Computed values

Q: What does the RPA on a reaction (on r2SCAN's orbitals) give for LiRbS (space group P4/nmm)?
A: The RPA reaction energy for release of solid S is 3.92 eV per S atom.

Task: estimate the r²SCAN result for Co₅BaAs₃ (space group Cmcm).
Answer: bulk modulus K 87 GPa

Task: estimate the GGA-PBEsol result for RhMgSb (space group F-43m).
Answer: cell volume per atom 19.6 Å³ per atom

Task: estimate the r²SCAN result for the (110) surface plane of Ga₄CuMn₅ (space group P4/mmm).
Answer: vacuum work function 4.38 eV

Q: What does the RPA on formation and cohesion (on r2SCAN's orbitals) give for ScIn7 (space group Fm-3m)?
A: The E_coh (RPA) is 2.78 eV per atom.

Q: What does r²SCAN give for the (001) surface plane of Sn₂Co₂Th (space group P4/nmm)?
A: The γ_surf is 1.20 J/m^2.

Q: What does r2SCAN+rVV10 give for YCsTe₃O₈ (space group R-3)?
A: The cell volume per atom is 17.0 Å³ per atom.
In experiments on YCsTe3O8 (R-3), the volume is 17.48 Å³/atom (298 K, diffraction).

Task: estimate the r2SCAN+rVV10 result for GaInMgTe₄ (space group I-4).
Answer: density 5.12 g cm⁻³, formation energy ΔE_cp relative to the most competing phases -1 meV/atom and energy of cohesion 3.09 eV per atom

Task: estimate the HSE result for KGeP (space group P6₃mc).
Answer: computed lowest direct bandgap 1.51 eV

Task: estimate the r²SCAN result for HgBa₂S₃ (space group Pnma).
Answer: shear modulus of elasticity 24 GPa and Young modulus 61 GPa

Task: estimate the r²SCAN result for the (01-12) surface plane of SrNaBr₃ (space group R-3).
Answer: γ_surf 0.21 J/m^2

Task: estimate the AFQMC on cohesion (with the RPA's size correction) result for Al4C2SeS (space group I-4).
Answer: AFQMC atomization energy per atom 5.05 eV per atom and correlation fraction of the cohesive energy (E_coh^corr/E_coh) 33 %

Task: estimate the PBEsol+DMFT at 600 K with a fixed double counting, paramagnetic result for Ni₈Fe (space group I4/mmm).
Answer: charge gap of the paramagnetic DMFT solution 0.0 eV, largest single-axis instantaneous local moment from dynamical mean-field theory 2.76 μ_B and largest persistent on-site moment along one axis in the paramagnetic DMFT solution 2.53 μ_B

Q: What does derived from the RPA on formation and cohesion (on r2SCAN's orbitals) give for scheelite-type zirconium orthogermanate?
A: The random-phase approximation (RPA) formation energy E_f normalized per O atom is -4.24 eV.

Task: estimate the LAK result for KBe4P3 (space group P4/mmm).
Answer: density 2.22 g cm⁻³ and formation energy ΔE_cp relative to the most competing phases -38 meV/atom

Task: estimate the r2SCAN+rVV10 result for ZnMg₂Te₃ (space group Cc).
Answer: cell volume per atom 31.6 Å³ per atom